We ran HSE06@PBE on ordered Cd0.5Hg0.5Cl2 (C2/m, No. 12) and found that its computed bandgap energy is 3.61 eV.
When Ba2ZrTiO6 (P4/mmm) is calculated with HSE, the computed bandgap energy is 3.36 eV. When Ba2ZrTiO6 (alloy, Pm-3m) is measured, the band gap is 3.3 eV (diffuse reflectance).